DFT results

formula, symmetry, system, observed, theory, remark, result
Li2PbGeTe4, I-42m, -, -, PBEsol, doubtful: the gap is so narrow that the bands may be inverted, mean electron mass 0.34 m_e
Cd1 Pb3 S3 Se1, Pmmm, -, -, PBEsol, -, bulk modulus 62 GPa
intermetallic ZrZnAl2, P4/mmm, -, -, PBEsol, -, density of states within about 0.2 eV of the Fermi level 0.250 states/eV per atom
Cd4 S1 Se2 Te1, Pmm2, -, -, Stillinger-Weber (force field), -, lowest optical phonon at the zone centre (negative if imaginary) 60.38 cm⁻¹
Ag1 Au1 Ge1 Mg1 S4, I-4, -, -, MACE-MPA-0 (machine-learned potential), -, volume 22.8 Å³/atom
Ga2Al2N3As, Cmm2, -, -, M06-2X, -, calculated band gap 2.75 eV
BaAg2S2, P-3m1, -, -, PET-OMAD-S (machine-learned potential), -, energy of formation -0.89 eV/atom
ScNbO4, C2/m, -, -, PBEsol, -, static permittivity 22.1
intermetallic MoCo4Rh2Ga, P4/mmm, -, -, SevenNet-l3i5 (machine-learned potential), -, energy of formation -0.14 eV/atom
cesium calcium selenide Cs2CaSe2, Ibam, -, -, HSE06, -, calculated band gap 3.09 eV
magnesium cadmium zinc selenide MgCd2Zn3Se6, P3m1, -, -, mBJ, -, mean electron mass 0.20 m_e
gold gallium aluminum arsenide AuGa2AlAs4, I-42m, -, -, GFN1-xTB (tight binding), -, volume 23.5 Å³/atom
magnesium germanide MgGe2, R-3m, -, -, r2SCAN, -, bulk modulus 59 GPa
As1 Ge1 Se1, Pnna, (001)-plane biaxial strain: -3%, unstrained As1 Ge1 Se1 (Pnna): volume 24.94 Å³/atom (diffraction), r²SCAN+D3(BJ), -, volume 24.8 Å³/atom
As1 Ga1 In3 P3, Cm, (001)-plane biaxial strain: +1.2%, -, GW (G0W0 from r²SCAN), -, calculated band gap 1.02 eV
Al1 Cd1 Ga1 Na2 Te8 Zn3, P1, -, -, PBEsol, -, transverse speed of sound in a polycrystal 1.519 km/s; elastic Debye temperature 161.0 K
B3 ZnO, -, uniaxial strain ∥ [001]: +2.4%, "unstrained ZnO (zinc blende, F-43m): band gap 3.27 eV", QSGW, -, calculated smallest direct gap 3.799 eV
Ge7C, Amm2, -0.8% biaxial strain in the (001) plane, -, HSE06, -, volume 19.8 Å³/atom
NbVB2, Amm2, -, -, PBEsol, -, "density of states within about 0.2 eV of the Fermi level 0.292 states/eV per atom; mean Fermi velocity 4.348 10⁵ m/s; shear modulus (Hill average) 217.1 GPa; Young's modulus (Hill average) 517.0 GPa; Drude plasma energy (mean over directions) 4.270 eV; resistivity times mean free path, ρλ (mean over directions) 13.53 10⁻¹⁶ Ω m²"
Ba4 Br5 Sb1, Immm, -, -, PBEsol, -, calculated band gap 1.24 eV
intermetallic VMo3, Fm-3m, -, -, HSE06, doubtful: it includes the strain energy of another functional's geometry, energy of formation -0.11 eV/atom
zirconium scandium carbide ZrSc5C3, Cm, -, -, HSE06, -, energy of formation -0.64 eV/atom
C2 Ge2 Ti1 V3, P3m1, -, -, r2SCAN, -, volume 12.1 Å³/atom
zinc indium aluminum telluride ZnInAlTe4, I-4, -, -, HISS+SOC, without LO-TO splitting, top optical phonon 324 cm-1
ordered Cs0.4Rb0.6H, C2/m, -, -, r2SCAN, -, volume 29.6 Å³/atom
Sr2Ni2Ru2Si3Ge, C2, -1.5% biaxial strain in the (001) plane, -, PET-OMat-S (machine-learned potential), -, lowest optical phonon at the zone centre (negative if imaginary) 108.7 cm⁻¹
Ag1 Na1 S4 Sn1 Zn1, I-4, -, -, BLYP, -, volume 26.4 Å³/atom
magnesium cadmium mercury telluride Mg2Cd2HgTe5, R3m, -, -, PET-OMat-S (machine-learned potential), -, energy of formation -0.57 eV/atom
calcium lead fluoride Ca3PbF8, Pm-3m, (001)-plane biaxial strain: +1.6%, -, r2SCAN, -, lowest optical phonon at the zone centre (negative if imaginary) 91.85 cm⁻¹; mean electronic relative permittivity 2.437; long-wavelength refractive index (mean over directions) 1.561; birefringence (extraordinary less ordinary index) -0.009
beryllium zinc sulfide BeZnS2, P-4m2, -, -, GLLB-SC, -, calculated band gap 5.06 eV
intermetallic TaRh2Al3, P4mm, -, -, HSE06, doubtful: it includes the strain energy of another functional's geometry, energy of formation -0.85 eV/atom
Pt, P63/mmc, -, "Pt (Fm-3m): plasma energy 5.15 eV (Drude fit by eye to infrared optical constants); Pt (fcc, Fm-3m): plasma energy 5.15 eV (optical)", r2SCAN, -, "density of states within about 0.2 eV of the Fermi level 1.645 states/eV per atom; mean Fermi velocity 3.594 10⁵ m/s; Drude plasma energy (mean over directions) 7.052 eV; Drude plasma energy (in the basal plane) 7.944 eV; Drude plasma energy (along c) 4.795 eV; resistivity times mean free path, ρλ (mean over directions) 4.646 10⁻¹⁶ Ω m²"